Calculated properties

## Ba2GaSnP [P2_1/m]
r2SCAN+rVV10 results
calculated E_gap: 0.00 eV

## BaGe6N8 [Imm2]
r²SCAN results
calculated E_gap: 3.44 eV

## Hg2ZnO3 [Cmc2_1]
r²SCAN results
calculated E_gap: 0.00 eV

## Fe15O16 [P1]
r2SCAN+U results
calculated E_gap: 1.00 eV

## Ba2ZnBiP [P21/m]
r2SCAN+rVV10 results
calculated E_gap: 0.54 eV

## Sr2CuF6 [Pba2]
r²SCAN results
calculated E_gap: 1.27 eV

## Hg3AsS4Cl [P6_3mc]
r2SCAN+rVV10 results
calculated E_gap: 1.66 eV
lab value: optical gap = 2.41 eV (taken as an indirect gap, at room temperature, from a Tauc plot of absorption, on a single crystal)

## BaAl4O7 [C2/c]
r²SCAN results
calculated E_gap: 4.35 eV

## Cu2ZrSeS2 [C2/m]
r²SCAN results
calculated E_gap: 0.69 eV

## GeAs4Se7 [P-3m1]
r2SCAN+rVV10 results
calculated E_gap: 0.53 eV

## Ba4Zn3F14 [P-62m]
r²SCAN results
calculated E_gap: 5.71 eV

## BeCdSn2P4 [I-4]
r²SCAN results
calculated E_gap: 1.17 eV